Computed values

Compound; Space group; System; experiment; Method; Cell volume per atom [Å³ per atom]
zinc-blende AlN; -; -2% biaxial strain in the (111) plane; unstrained AlN (P63mc): volume = 10.43 Å³/atom (diffraction); MEAM (force field); 10.2
rock-salt GaN; #225; -; GaN (P63mc): volume = 11.52 Å³/atom (diffraction); DFT-r2SCAN; 9.4
Cd2Zn2Se3Te; Cm; -4.5% biaxial strain in the (001) plane; -; DFT-r2SCAN; 25.9
TiNbSiGe; #47; +1% uniaxial strain along [001]; -; PET-OMat-S (machine-learned potential); 16.2
Ti2CN; #166; +1.2% uniaxial strain along [1-100]; -; PET-OMat-S (machine-learned potential); 10.0
RuIrO4 (ruthenium iridium oxide); #113; -3% biaxial strain in the (110) plane; -; DFT-r2SCAN; 10.1
Mo3VS2Te6; #25; +3% biaxial strain in the (010) plane; -; rev-vdW-DF2; 24.5
LaCuOS; P4/nmm; -2% biaxial strain in the (001) plane; unstrained LaCuOS (P4/nmm): volume = 17.00 Å³/atom (diffraction); PET-OMAD-S (machine-learned potential); 16.0
Cd3ZnTe4; Cm; -; -; bond-order (force field); 32.3
BaEuTi2O6 (barium europium titanium oxide); #121; -; -; DFT (LDA); 11.7
Mo3InTe3 (molybdenum indium telluride); #176; +2% uniaxial strain along [11-20]; -; PET-OMAD-S (machine-learned potential); 24.9
intermetallic WMo2; #69; +1% uniaxial strain along [010]; -; DFT-PBE; 16.0
InGaN2; Pmn21; +2% uniaxial strain along [010]; -; MACE-MPA-0 (machine-learned potential); 13.9
ordered Ba0.5Sr0.5TiO3; #99; -; -; DFT-PBEsol; 12.3
ordered Mg0.4Cd0.2Zn0.4O; #160; +2% uniaxial strain along [11-20]; -; DFT-PBE; 13.2
intermetallic CoPt3Al6; #156; -; -; DFT-PBE; 15.7
Ca2AuAs; Fm-3m; -; -; DFT-PBE; 24.1
intermetallic MgAuGa; #189; -2% biaxial strain in the (11-20) plane; unstrained MgAuGa (P-62m): volume = 17.62 Å³/atom (296 K, diffraction); DFT-PBEsol; 17.0
Ga2AlAs3; Imm2; -; -; DFT-PBEsol; 23.0
LaPt2GeGa; Pmm2; -; -; PET-MAD-S 1.6 (machine-learned potential); 19.5
GeTiCSn; #160; -; -; rVV10; 20.2
Zn2SeTe; P3m1; -; -; DFT-PBEsol; 25.1
GaAlBN3; #8; -; -; rev-vdW-DF2; 9.4
ordered Mg0.6Cd0.2Hg0.2S0.2Se0.8; #6; +1.2% biaxial strain in the (001) plane; -; DFT-PBEsol; 26.7